Computed values

Crystal & Symmetry & Functional & Remark & Magnetic moment [μ_B/atom] & measured \\
\hline
(AsF3)(BF3) & R3 & r2SCAN+rVV10 & - & 0.00 & - \\
Ni2ScNbO6 & R32 & r2SCAN+U & - & 0.00 & - \\
Ba2La4Al3Ti2WO18 & No. 1 & HSE06 & the magnetic order is undecided & 0.00 & - \\
LuCuZnAs2 & P3m1 & r2SCAN & - & 0.00 & - \\
Cu4GeO4 & I41/a & r2SCAN & - & 0.00 & - \\
MoCrGa8 & No. 221 & r2SCAN & the magnetic order is undecided & 0.00 & - \\
MnCoGa2 & No. 139 & r2SCAN & - & 0.00 & MnCoGa2 (Fm-3m): saturation moment per atom 0.335 μB (5 K, magnetometry) \\
Ti8Cu3Te & No. 12 & optB86b-vdW & - & 0.00 & - \\
Zn2InN & No. 166 & r2SCAN & - & 0.00 & - \\
InVO4-III & - & r2SCAN+rVV10 & - & 0.00 & - \\
PdCu2Sb2 & No. 12 & r2SCAN+rVV10 & - & 0.00 & - \\
Bi2RuO5 & C2/c & r2SCAN+rVV10 & - & 0.00 & - \\